Q: What does MS-B86bl give for tetragonal AlNi2Mo (110) (P4/mmm) (7.6-Å-thick slab)?
A: The DOS within ~0.2 eV of EF is 0.787 states/eV per atom.

Q: What does r2SCAN+rVV10 give for famatinite-type Cu3SbSe4?
A: The DOS within ~0.4 eV of EF is 0.331 states/eV per atom.

Q: What does r2SCAN meta-GGA give for tetragonal Sn2Ag2La (I4/mmm)?
A: The DOS within ~0.2 eV of EF is 0.253 states/eV per atom.

Q: What does DFT (PBEsol) give for orthorhombic CuAg9 (110) (Pmmm) (4.6-Å-thick slab)?
A: The DOS within ~0.2 eV of EF is 0.274 states/eV per atom.

Task: estimate the HSE06 hybrid DFT result for Sb substituting for N (next to 1 P) in Zn2PN3 (Cmc21) (1 in 18).
Answer: a 9.657 Å, b 5.622 Å, c-axis length 4.952 Å, mean separation between the doped site and its nearest neighbour (NN) 2.306 Å and volumetric strain based on volume per atom 6.863 %

Task: estimate the DFT (PBEsol) result for a neutral vacant Zr site (site 1 of 4) in triclinic VZr4CN4 (P1) (pure-element reservoirs, 30-atom supercell).
Answer: ΔEf 3.7 eV

Task: estimate the DFT-LDA result for O-site Se (site 2 of 2) in monoclinic AuPO4 (C2/c) (x_Se = 12.5%).
Answer: theoretical maximum bandgap in the neighbourhood of the Fermi energy 1.884 eV and theoretical highest occupied to lowest unoccupied eigenvalue gap 1.018 eV

Q: What does DFT (PBEsol) give for monoclinic Sr2ZnPBi (P21/m) (remark: doubtful: the gap is so narrow that the bands may be inverted)?
A: The hole eff. mass (directional harmonic avg.) is 0.065 mₑ.

Task: estimate the r2SCAN meta-GGA result for a neutral vacant Cd site (site 2 of 4) in monoclinic Hg2Cd4Se5Te (Cm) (pure-element reservoirs, 36-atom supercell).
Answer: ΔEf 3.3 eV

Task: estimate the HSE12s result for monoclinic Al2Pt8Rh (C2/m).
Answer: DOS within ~0.4 eV of EF 0.549 states/eV per atom

Task: estimate the DFT (PBEsol) result for tetragonal Ag2MgGeSe4 (100) (I-4) (8.9-Å-thick slab).
Answer: specific surface energy 0.5 J/m²

Q: What does MACE-MPA-0 (machine-learned potential) give for tetragonal PdTiZr (I4mm)?
A: The ΔHf is -0.5 eV/atom.

Task: estimate the HSE06 hybrid DFT result for the (010) surface of Ba5Ca (Amm2) (4.3 Å film) (remark: doubtful: it includes the strain energy of another functional's geometry).
Answer: specific surface energy 0.3 J/m²

Task: estimate the HSE06 hybrid DFT result for rhombohedral AlB4P3As2 (R3m).
Answer: theoretical maximum bandgap in the neighbourhood of the Fermi energy 0.972 eV and theoretical highest occupied to lowest unoccupied eigenvalue gap 0.972 eV

Task: estimate the r2SCAN+D3(BJ) result for a 2D slab of 1T-TaS2 (1 ML).
Answer: WF 5.1 eV
Experimentally, TaS2 (P-3m1) has a work function of 5.2 eV.

Q: What does HSE06 hybrid DFT give for Si-site Nb (site 2 of 2) in α-SrSiO3 (1 of 6 replaced)?
A: The theoretical maximum bandgap in the neighbourhood of the Fermi energy is 3.426 eV, the theoretical highest occupied to lowest unoccupied eigenvalue gap is 2.351 eV and the total magnetic moment per cell is 1 Bohr magnetons.

Task: estimate the DFT (PBEsol) result for Ca-site Mg in rhombohedral Cu3CaS3 (R-3) (1 of 4 replaced).
Answer: DOS within ~0.4 eV of EF 0.626 states/eV per atom

Q: What does r2SCAN+SOC give for tetragonal Mo2TaTi (110) (P4mm) (11.1-Å-thick slab)?
A: The WF is 4.6 eV.

Q: What does HSE06 hybrid DFT give for tetragonal ordered Sn0.2Ge0.8 (110) (I41/a) (hydrogen-terminated film, 9.8 Å thick)?
A: The IP is 5.0 eV.

Task: estimate the mBEEF result for orthorhombic MoYN3 (100) (Ama2) (11.2-Å-thick slab).
Answer: electron affinity (EA) 3.0 eV

Task: estimate the HSE06 hybrid DFT result for monoclinic ordered Hf2TiSi1.5Ge0.5 (Cm).
Answer: theoretical band-gap energy 0.0 eV

Q: What does BEEF-vdW give for the (100) surface of Pd4CuSn (C2/m) (9.0 Å film) (remark: doubtful: it includes the strain energy of another functional's geometry)?
A: The specific surface energy is 1.1 J/m².

Q: What does EAM (force field) give for tetragonal CuNi2Co (100) (I4/mmm) (3.5-Å-thick slab)?
A: The specific surface energy is 1.9 J/m².

Task: estimate the r2SCAN+D3(BJ) result for Hf2VTe6 (C2/m).
Answer: atomic volume 30 Å3/atom